- HfS2 [P63mc]: vdW-DF3-opt2 (remark: without LO-TO splitting) maximum zone-center phonon frequency (no LO-TO splitting) 328 cm⁻¹; vs experimental value: HfS2 (1T, P-3m1): highest zone-centre phonon 337.4 cm⁻¹ (single crystal, 300 K, Raman scattering)
- Al4Se3Po2 [No. 12]: HSE volume 23.4 Å3/atom
- AgBC4N4 (silver tetracyanoborate) [No. 215]: OFR2 volume 18.6 Å3/atom
- Na2LiAg3C6 [No. 155]: GGA-PBEsol volume 19.6 Å3/atom
- In2Ga4AlN7 [Imm2]: BEEF-vdW directionally averaged hole effective mass (harmonic mean) 0.432 m_e
- SrCd2O3 [Immm]: SevenNet-0 (machine-learned potential) volume 15.6 Å3/atom
- Ba2ScAlO5 [Imma]: r²SCAN volume 14.9 Å3/atom
- B3PAsSb [P3m1]: MACE-MPA-0 (machine-learned potential) modulus of rigidity (Hill average) 63.63 GPa, Young's modulus (Voigt–Reuss–Hill average) 166.5 GPa, elastic stiffness c11 230.3 GPa, elastic stiffness c12 97.54 GPa, elastic stiffness c13 92.73 GPa, elastic stiffness c33 281.6 GPa
- LaCuAl3 [No. 42]: HSE volume 19.7 Å3/atom
- SrNb2Se6 [No. 12]: GGA-PBEsol bulk elastic modulus 31 GPa
- Ti3Ir2Ga3 [No. 189], on the lattice of Ti3Co2Ga3: HSE lowest zone-center optical phonon frequency (negative if imaginary) 123.0 cm⁻¹
- NaLi2LaBi2 [P-3m1]: GGA-PBEsol bulk elastic modulus 37 GPa
- Mn3ZnC [No. 221], +2.4% biaxial strain in the (110) plane: MACE-MPA-0 (machine-learned potential) volume 11.9 Å3/atom
- ordered Sc0.8Ga0.2N [No. 12]: r²SCAN directionally averaged hole effective mass (harmonic mean) 0.463 m_e
- zircon-type hafnium orthosilicate, at 5 GPa: HSE calculated direct gap E_g,dir 7.270 eV
- CdFe2SiP [No. 107]: HSE lowest zone-center optical phonon frequency (negative if imaginary) 117.8 cm⁻¹
- Ta6CN5 [No. 155]: PET-OMat-S (machine-learned potential) elastic stiffness c44 182.7 GPa, ν_VRH 0.235, longitudinal sound speed in the polycrystalline material 6.509 km s⁻¹, polycrystalline shear wave velocity 3.830 km s⁻¹, Debye temperature from elastic wave velocities 567.7 K
- SrMo2O4 [No. 141]: GGA-PBEsol modulus of rigidity (Hill average) 38.40 GPa, Young's modulus (Voigt–Reuss–Hill average) 105.9 GPa, maximum local spin moment 1.231 μB, ν_VRH 0.379, longitudinal sound speed in the polycrystalline material 5.463 km s⁻¹, polycrystalline shear wave velocity 2.409 km s⁻¹
- In2Se [R-3m], on the lattice of In2S: HSE calculated band-gap energy 0.00 eV
- CaMg2Al2 [I4/mmm]: GGA-PBEsol (remark: without LO-TO splitting) maximum zone-center phonon frequency (no LO-TO splitting) 363 cm⁻¹
- WSSe [P-3m1], -2.4% biaxial strain in the (0001) plane: r2SCAN+D3(BJ) strain energy 20.18 meV/atom, mean biaxial stress (tension positive) -7.209 GPa
- La3Tl3S3Te2Se [Cm]: PET-OMat-S (machine-learned potential) modulus of rigidity (Hill average) 14.82 GPa, Young's modulus (Voigt–Reuss–Hill average) 37.69 GPa, highest phonon frequency at q = 0 for the cell used in the calculation 216.1 cm⁻¹, alloy formation enthalpy from the R3m parent compounds LaTlSSe and LaTlSTe 1.104 meV/atom, ν_VRH 0.272, longitudinal sound speed in the polycrystalline material 2.792 km s⁻¹
- ordered Mn2FeSi2.5Ge0.5 [No. 44]: SevenNet-0 (machine-learned potential) ΔH_f -0.29 eV atom⁻¹
- KTlS5 [No. 8]: GGA-PBEsol bulk elastic modulus 12 GPa